First-principles data

1. HfNbCoSi2 in C2/m: DFT (PBEsol) volume 15 Å³ per atom
2. CdHg$_3$Se$_4$ in Pmn2$_1$: DFT (PBEsol) volume 29 Å³ per atom
3. LuIrSn in P-62m: DFT (r2SCAN) volume 20 Å³ per atom
4. BaPt2InSn in P21/m: SevenNet-0 (machine-learned potential) volume 25 Å³ per atom
5. GaInPt$_4$Sn$_6$Sr$_4$ in P1: DFT (PBEsol) volume 24 Å³ per atom
6. Au$_4$HfSc in P4/mmm: PET-OMAD-S (machine-learned potential) volume 18 Å³ per atom
7. Fe$_2$MnNi$_3$ in P4/nmm: DFT (PBEsol) volume 11 Å³ per atom
8. Cu$_2$FeInSe$_4$ in I$\bar{4}$2m: PET-OMat-S (machine-learned potential) volume 23 Å³ per atom
9. BiFO$_2$Pb in P2$_1$/m: r²SCAN+rVV10 volume 18 Å³ per atom
10. Mo$_5$NbTa$_2$ in I4/mmm: SevenNet-l3i5 (machine-learned potential) volume 17 Å³ per atom
11. CoTi$_4$Zn$_3$ in P4/mmm: PET-OMat-S (machine-learned potential) volume 15 Å³ per atom
12. Mo$_4$Nb$_4$W$_3$ in C2/m: DFT (r2SCAN) volume 16 Å³ per atom
13. AuInTe$_3$Zr in P2$_1$/m: DFT (PBEsol) volume 28 Å³ per atom
14. fluorite-type CoSi$_2$: HSEsol volume 12 Å³ per atom [measured: volume 12.87 Å³/atom (diffraction)]
15. In$_2$LaRh in Cmcm: MACE-MPA-0 (machine-learned potential) volume 24 Å³ per atom [measured: volume 22.85 Å³/atom (diffraction)]
16. Bi2SSeTe in C2/m: r²SCAN+D3(BJ) volume 30 Å³ per atom
17. Bi$_2$GaIn$_6$ in C2/m: DFT (r2SCAN) volume 27 Å³ per atom
18. BeNaP in P$\bar{6}$m2: MACE-MPA-0 (machine-learned potential) volume 17 Å³ per atom
19. CdKRbS$_4$Si in I222: DFT (PBEsol) volume 24 Å³ per atom
20. InLaSe$_2$ in R$\bar{3}$m: DFT (PBEsol) volume 30 Å³ per atom
21. CuGd$_3$O$_6$ in P$\bar{1}$: DFT (PBEsol) volume 13 Å³ per atom
22. Ti2Mo3Si3 in Ibam: r²SCAN+D3(BJ) volume 14 Å³ per atom
23. Cd$_6$S$_5$Se in Cm: DFT (PBEsol) volume 25 Å³ per atom
24. C$_4$MoSiW$_2$ in P3m1: SevenNet-l3i5 (machine-learned potential) volume 12 Å³ per atom